Co2RhRu (space group Cm) (-2% isotropic strain within the (010) plane) was studied in PBE, where its a equals 9.286 Å, its b equals 2.697 Å, its c-axis lattice parameter equals 4.394 Å, its mass per unit volume equals 11.00 g/cm^3, its ⟨d_NN⟩ equals 2.510 Å and its minimum first-shell coordination distance d_min of Co equals 2.484 Å.
Nb3W4 (space group Cm) (+3% shear strain between [010] and [001]) was studied in optB88-vdW (remark: doubtful: the differences between the cells may be largely numerical noise or rounding), where its average DOS within approximately ±0.2 eV of the Fermi level equals 0.534 states/eV per atom.
Al2Pt (space group P-3m1) was studied in PBE, where its average DOS within approximately ±0.2 eV of the Fermi level equals 0.341 states/eV per atom.
B2 YZn (space group Pm-3m) was studied in PBEsol, where its a equals 3.521 Å, its mass per unit volume equals 5.867 g/cm^3 and its ⟨d_NN⟩ equals 3.050 Å. As measured, it has a = 3.577 Å.
Within r²SCAN, rock-salt SSc ((110) biaxial strain, ε_∥ = +1.5%, ε_⊥ = 0) is found to have a lowest ω_opt(Γ) (< 0 if imaginary) of 286.1 1/cm.
Ge5Si3 (space group P3m1) was studied in PET-OMat-S (machine-learned potential) (remark: without LO-TO splitting), where its highest phonon wavenumber at q = 0 (without LO–TO splitting) equals 461 1/cm.
defect chalcopyrite Ga2HgSe4 (space group I-4) (-2% isotropic strain within the (110) plane) was studied in PBEsol, where its m_e* equals 0.10 mₑ.
Within r²SCAN, Mn (space group Im-3m) is found to have a highest spin moment of any atom of 1.201 Bohr magnetons. In experiments on Mn (I-43m), the ordered moment is 0.2 μB (for Mn).
Within B3LYP, Ca3Mn2O7 (space group Cmcm) (-3.6% biaxial strain in the (001) plane) is found to have a magnetic moment per atom of 0.50 μB/atom.
CdMoO6Si (space group P312) was studied in PBEsol, where its a equals 4.934 Å, its c-axis lattice parameter equals 4.788 Å, its mass per unit volume equals 5.469 g/cm^3, its ⟨d_NN⟩ equals 1.863 Å, its minimum first-shell coordination distance d_min of Cd equals 2.312 Å and its longest Cd–neighbour distance in the first coordination sphere equals 2.312 Å.
α-quartz GeO2 (space group P3221) was studied in HSE06@PBE, where its calculated band gap equals 5.04 eV. As measured, it has a band gap of 6.6 eV (hexagonal, quartz type).
Within PET-OMAD-S (machine-learned potential), CoSiV (space group Pnma) is found to have an average volume per atom of 11.7 Å³/atom. Measurements on it find a volume of 12.23 Å³/atom (293 K, diffraction).
Within r²SCAN, Ba2O6SnZr (space group P4/mmm) is found to have an average volume per atom of 14.5 Å³/atom.
Within PBE+D3(BJ), BiClTe (space group P6_3mc) is found to have an average volume per atom of 32.4 Å³/atom.
Within PBEsol, cotunnite-type CaH2 (remark: without LO-TO splitting) is found to have a highest phonon wavenumber at q = 0 (without LO–TO splitting) of 1141 1/cm.
Within SevenNet-0 (machine-learned potential), Sb2Os2O7 (space group Fd-3m) is found to have an isotropic shear modulus μ (Hill approximation) of 69.75 GPa, a Hill Young's modulus E_H of 188.8 GPa, a C11 of 296.5 GPa, a C12 of 173.6 GPa, a C44 of 75.88 GPa and a Hill-averaged Poisson ratio of 0.353.
Within PBE, NbNiSi (space group F-43m) is found to have an average volume per atom of 15.2 Å³/atom.
Within r²SCAN, A-La2O3 (+3% isotropic strain within the (0001) plane) is found to have a total (electronic + ionic) dielectric constant of 31.4. Experiment gives unstrained La2O3 (hexagonal, P-3m1) a static permittivity of 30.
Ga2MnNi9 (space group P4/mmm) was studied in PBE, where its magnetic moment per atom equals 0.45 μB/atom.
Within LDA, GaInSe2 (space group R3m) (+3.6% uniaxial strain parallel to [11-20]) (remark: doubtful: the gap is so narrow that the bands may be crossed or inverted) is found to have a calculated band gap of 0.05 eV.
Within r²SCAN, BaCaO6Ti2 (space group P4/mmm) is found to have an average volume per atom of 12.1 Å³/atom.
Within PBE, HfWNbC3 (space group P3m1) (on the lattice of HfWVC3) is found to have a ⟨d_NN⟩ of 2.185 Å and an avg. NN distance at the Nb site (6 neighbors) of 2.200 Å.
Within SevenNet-0 (machine-learned potential), AgF2Li (space group P6_3/mmc) is found to have an average volume per atom of 11.8 Å³/atom.
C5HfSi5Sn (space group P3m1) (at 10 gigapascals) was studied in PBE (remark: doubtful), where its average DOS within approximately ±0.4 eV of the Fermi level equals 0.192 states/eV per atom.